Calculated properties

monoclinic Ag2ZnGeSeTe3 (Cm), in the Ag2CdGeSeTe3 lattice
functional: HSE06
remark: doubtful
theoretical smallest direct gap: 0.290 eV

ReMoS3Te (P3m1), at 1.5 GPa
functional: HSE06+D3(BJ)
theoretical bandgap energy: 0.0 eV

rhombohedral Sc2Co3Ga (R-3m), P = 10 GPa
functional: r2SCAN
cell volume per atom: 13 Å³ per atom

cubic MgHfNi2 (Fm-3m)
functional: SevenNet-0 (machine-learned potential)
polycrystalline longitudinal elastic wave velocity vl: 4.502 km/s
isotropic aggregate VS: 1.773 km/s
Debye temperature (elastic): 243.2 K

B3As2Bi (P3m1)
functional: HSE06
theoretical bandgap energy: 0.8 eV

trigonal GeSi10C (P3m1)
functional: AM05
cell volume per atom: 19 Å³ per atom

orthorhombic HfSn2GeO8 (Imm2)
functional: PET-OMat-S+D3(BJ) (machine-learned potential)
cell volume per atom: 12 Å³ per atom

CaCd2Sb2 (P-3m1)
functional: PET-OMAD-S (machine-learned potential)
remark: without LO-TO splitting
ω_max(Γ): 166 cm⁻¹

NaLi2BiCl6 (R3)
functional: PBEsol
bulk modulus B0: 23 GPa

tetragonal Na2ZnSiSe4 (I-4)
functional: r2SCAN
theoretical smallest direct gap: 2.866 eV

orthorhombic Ta2Se5 (Cmmm)
functional: SCAN+rVV10
cell volume per atom: 28 Å³ per atom

chalcopyrite CuInS2 (I-42d)
functional: PBEsol
cell volume per atom: 21 Å³ per atom
experimental value: volume = 21.04 Å³/atom (diffraction)

orthorhombic magnesium carbodiimide (MgCN2) (Pnma), P = 1.5 GPa
functional: r2SCAN
largest N–ligand distance in the first coordination shell: 1.229 Å
ΔV/V0: -1.584 %

orthorhombic MgZn3Se3Te (Pmm2)
functional: r2SCAN
lowest Γ-point phonon frequency excluding acoustic modes (imaginary reported as negative): 50.55 cm⁻¹

CaHfSb2 (R3m)
functional: r2SCAN
remark: without LO-TO splitting
ω_max(Γ): 190 cm⁻¹

tetragonal Sc4N3 (I4/mmm)
functional: HSE06
cell volume per atom: 13 Å³ per atom

zinc-blende calcia
functional: rigid-ion Morse (force field)
relative energy (rocksalt phase = 0): 323.8 meV/atom

orthorhombic GaAlBP3 (Imm2)
functional: PBEsol+D3(BJ)-ATM
remark: doubtful
⟨ε∞⟩: 10.34
static refractive index n(0) averaged over directions: 3.215

rhombohedral Ba3Sc4O9 (R-3)
functional: r2SCAN+rVV10
cell volume per atom: 14 Å³ per atom

monoclinic AgGeSeS2 (C2/m)
functional: rVV10
lowest Γ-point phonon frequency excluding acoustic modes (imaginary reported as negative): 25.46 cm⁻¹

rhombohedral SrLa2SnO6 (R-3)
functional: WC
formation energy from the elements: -2.9 eV atom⁻¹

rhombohedral Y2In2AlN5 (R-3m), +4.5% shear deformation between [0001] and [11-20]
functional: PBEsol
lowest Γ-point phonon frequency excluding acoustic modes (imaginary reported as negative): 73.76 cm⁻¹
⟨ε∞⟩: 8.928
static refractive index n(0) averaged over directions: 2.988

MgCdZn2S4 (R3m), -1.2% uniaxial strain along [11-20]
functional: r2SCAN
unit cell dimension c: 38.96 Å
calculated density: 3.794 g/cm³
⟨dNN⟩: 2.372 Å
minimum first-shell coordination distance d_min of Cd: 2.489 Å
largest Cd–ligand distance in the first coordination shell: 2.534 Å
mean transverse strain ε_trans: 0.376 %

rhombohedral Mg2InN (R-3m)
functional: SCAN+rVV10
formation energy from the elements: -0.6 eV atom⁻¹

monoclinic Cs3LaSc2S6 (Cm)
functional: PET-OMat-S (machine-learned potential)
formation energy from the elements: -1.7 eV atom⁻¹

tetragonal CuHg2InSe4 (I-4)
functional: SevenNet-l3i5 (machine-learned potential)
formation energy from the elements: -0.3 eV atom⁻¹

Nb3Au (Pm-3n)
functional: optPBE-vdW
DOS near EF (about ±0.4 eV): 1.195 states/eV per atom

orthorhombic Sc4PAs3 (Cmmm), ε_[010] = +1.5%, uniaxial
functional: PBEsol
theoretical bandgap energy: 0.0 eV

Fe3Cu4Ga (P4/mmm)
functional: optB86b-vdW+SOC
DOS near EF (about ±0.2 eV): 0.690 states/eV per atom
largest atomic spin magnetic moment: 2.691 Bohr magnetons
maximum absolute local orbital moment: 0.059 Bohr magnetons

cubic platinum diarsenide (PtAs2) (Pa-3)
functional: PET-MAD-S 1.6 (machine-learned potential)
cell volume per atom: 18 Å³ per atom
experimental value: volume = 17.70 Å³/atom (diffraction)

hexagonal strontia (SrO) (P63/mmc)
functional: vdW-DF2
theoretical bandgap energy: 2.3 eV
experimental value: SrO (Fm-3m): band gap = 5.7 eV

MnP-type vanadium(II) sulfide, biaxial ε∥ = +1%, (001) plane
functional: vdW-DF2
cell volume per atom: 15 Å³ per atom
experimental value: unstrained VS (Pnma): volume = 14.11 Å³/atom (diffraction)